DFT results

tantala (Ta2O5) (Cmmm) ((001)-plane biaxial strain: +1.5%) was studied in r2SCAN, where its average volume per atom equals 14.2 Å^3/atom. When unstrained Ta2O5 (Pmmm) is measured, the volume is 12.73 Å³/atom (diffraction).
MoW6 (Fmmm) ((010)-plane biaxial strain: +1%) was studied in EAM (force field), where its strain energy equals 5.288 meV per atom and its half-trace of the in-plane stress tensor (compression negative) equals 5.241 GPa.
CaB2SnO6 (R-3) was studied in HSEsol, where its computed VBM–CBM gap equals 5.36 eV.
A 2D sheet of HZO (HfZrO4) was studied in r2SCAN, where its computed VBM–CBM gap equals 5.03 eV.
Within PET-OMat-S+D3(BJ) (machine-learned potential), Al2GaInN4 (P-42m) (+6.75% shear, axes [110] and [001]) is found to have a strain energy of 22.50 meV per atom and a shear stress of 8.941 GPa.
SiC (P63/mmc) was studied in non-SCC DFTB (tight binding), where its average volume per atom equals 11.5 Å^3/atom. In experiments on SiC (R3m), the volume is 10.35 Å³/atom (diffraction).
Within LAK, TaNbN2 (P-6m2) (P-6m2-type order, 25% pairs of dissimilar atoms) is found to have an average volume per atom of 11.2 Å^3/atom.
IrCuAl4 (P4/mmm) was studied in PBEsol, where its E_form equals -0.33 eV per atom.
Within PBEsol, cubic tin(II) telluride ((110)-plane biaxial strain: -2%) is found to have a softest optical mode frequency at q = 0 (negative if unstable) of 29.92 cm-1.
Within PBE, ScBa2NbO6 (P4/mmm) (remark: doubtful) is found to have an orientationally averaged effective hole mass (harmonic average) of 1.657 m₀.
Within r2SCAN, CuAu-ordered Ga2AsP is found to have a low-frequency dielectric constant of 12.3.
Ta2HfMgO8 (P2) was studied in PBEsol (remark: without LO-TO splitting), where its highest optical phonon frequency at Γ equals 839 cm-1.
La3Y3TaNbO14 (P1) was studied in revTPSS (remark: doubtful), where its average electron effective mass equals 1.64 m₀.
Within PBE, PtRuMn6N2 (P4/mmm) (remark: doubtful) is found to have an average volume per atom of 11.7 Å^3/atom.
Within MEAM (force field), MnCo3 (C2/m) is found to have an average volume per atom of 11.2 Å^3/atom.
A 2D sheet of MoNb2S6 was studied in GFN1-xTB (tight binding), where its computed VBM–CBM gap equals 0.00 eV.